According to r²SCAN+SOC, the (11-20) surface of TaNb3C2N2 [P-6m2] (4.5 Å film) (remark: doubtful: it includes the strain energy of another functional's geometry) has an E_surf of 3.0 J/m2. At the BEEF-vdW level, a neutral hydrogen interstitial defect (H_i) in MoCoNi2 [No. 139] (36 atoms per supercell, pure elements as reference) (remark: doubtful: it includes the strain energy of another functional's geometry) shows a defect formation energy of 0.4 eV. According to PET-OMAD-S (machine-learned potential), a (100)-oriented SrRuSb2 surface [No. 129] (4.4 Å thick layer) has an E_surf of 0.8 J/m2. At the DFT (r2SCAN) level, a molybdenum-on-manganese substitution (Mo_Mn) (next to 3 Mn, 12 Ni and 1 Sc) in ScMn3Ni8 [No. 156] (1 out of 9) (remark: doubtful) shows an energy of substitution of 1.2 eV. At the DFT-PBEsol level, a manganese-on-hafnium substitution (Mn_Hf) in HfCuSn [No. 129] (1 out of 8) (remark: doubtful) shows a density of electronic states g(E) within roughly 0.4 eV on either side of the Fermi level of 0.612 states/eV per atom, a total spin moment m_s of the cell of 0.222 μ_B and a maximum spin magnetic moment on a single atom of 0.193 μ_B. At the r²SCAN+D3(BJ) level, a (100)-oriented PdAu2In surface [No. 119] (10.3 Å thick layer) shows a calculated E_gap of 0.0 eV. At the MACE-MPA-0 (machine-learned potential) level, a lithium-on-indium substitution (Li_In) in indium(III) nitride (InN) (1 out of 18) shows an energy of substitution of 0.6 eV. At the HISS+SOC level, the (010) surface of PbSnS2 [C2/m] (16.4 Å film) (remark: doubtful: it includes the strain energy of another functional's geometry) shows an E_surf of 0.0 J/m2. At the DD-RSH-CAM level, neutral arsenic on the sodium site (As_Na) in NaAsS2 [No. 9] (32 atoms/cell) shows a calculated widest DOS gap near the Fermi level E_F of 1.928 eV and a calculated highest occupied to lowest unoccupied eigenvalue gap of 1.928 eV. In experiments on undoped NaAsS2 (P21/c), the band gap is 2.23 eV. According to HSE12, a (11-20)-oriented KBiTe2 surface [No. 166] (9.0 Å thick layer) has a calculated smallest valence-to-conduction band gap at the same k-point of 2.246 eV. At the MACE-MPA-0 (machine-learned potential) level, Ti6CO2 [No. 58] shows a volume of 12 A^3/atom. At the DFT-PBEsol level, a (10-11)-oriented Fe5Al2 surface [No. 166] (10.2 Å thick layer) shows a nearest-neighbor distance averaged over all atoms of 2.391 angstrom, a film thickness (nucleus to nucleus) of 9.540 angstrom and a shortest interatomic distance of 2.356 angstrom.